formula; space group; system; experimental value; functional; remark; highest phonon wavenumber at q = 0 (without LO–TO splitting) [cm^-1]
Ge4SnC3; P3m1; -; -; PET-OMat-S (machine-learned potential); without LO-TO splitting; 792
ordered Sn0.75Si0.25C; P-43m, No. 215; +1.6% biaxial strain parallel to (001), zero out-of-plane strain; -; LDA; without LO-TO splitting; 674
W6PtPd; P4/mmm, No. 123; -; -; PET-OMat-S (machine-learned potential); without LO-TO splitting; 192
TlBiS2; R-3m; -2.4% uniaxial strain along [11-20]; -; LDA; without LO-TO splitting; 245
TiAu2; I4/mmm, No. 139; +1.6% biaxial strain parallel to (001), zero out-of-plane strain; -; PBEsol; without LO-TO splitting; 217
zinc-blende CuCl; F-43m; +4.5% uniaxial strain along [110]; unstrained CuCl (F-43m): highest zone-centre phonon = 173 cm⁻¹ (single crystal, 80 K, Raman); r²SCAN; without LO-TO splitting; 175
CsCl-type rubidium iodide; Pm-3m, No. 221; pressure: 1 GPa; RbI (Fm-3m): highest zone-centre phonon = 76 cm⁻¹ (film, far-infrared transmission); PBE; without LO-TO splitting; 65
ordered Sn0.5Si0.5O2; P2_1/c, No. 14; pressure: 2 GPa; -; PBEsol; without LO-TO splitting; 830